Computed values

compound, symmetry, system, functional, remark, theoretical energy band gap [eV], experiment
Ti2Co2SbAs, "P-4m2, No. 115", -, HSE06 hybrid DFT, -, 1.5, -
InGaS3 (indium gallium sulfide), "R32, No. 155", -, HSE06@PBE, -, 1.0, InGaS3 (P61): band gap = 2.73 eV (imaging spectroscopic ellipsometry)
B1 AlN(001), -, slab thickness = 10.1 Å, HSE06@PBE, -, 4.5, "bulk AlN (adamantine, P63mc): band gap = 6.2 eV (300 K)"
zinc-blende BP(110), "F-43m, No. 216", slab thickness = 6.4 Å, HSE06 hybrid DFT, -, 1.5, "bulk BP (zinc blende, F-43m): band gap = 2.0 eV"
GaAlSb2 (gallium aluminum antimonide), "R3m, No. 160", -, HSE06@PBE, -, 1.0, -
MgO (magnesium oxide), -, -, PBE0@PBE, -, 6.9, "band gap = 7.8 eV (rock-salt, approximate)"
2H-SnS2, "P-3m1, No. 164", -, HSE06@PBE, -, 2.1, band gap = 2.1 eV (n-type)
Sn-Al compound SnAl2, "P6_222, No. 180", "(11-20) surface plane, slab thickness = 11.2 Å", PBE+D3(BJ), -, 0.0, -
Mg-Al compound MgAl2, "P-3m1, No. 164", "(0001) surface plane, slab thickness = 21.5 Å", DFT (PBE), -, 0.0, -
BiSbSeTe2, "R3m, No. 160", -, HSE06@PBE, doubtful: the gap is so narrow that the bands may be crossed or inverted, 0.0, -
In2PSb, "P-4m2, No. 115", -, PBEsol0, -, 1.0, -
K2PtF6 (potassium platinum fluoride), "P-3m1, No. 164", "(10-10) surface plane, slab thickness = 15.3 Å", r2SCAN meta-GGA, -, 2.9, -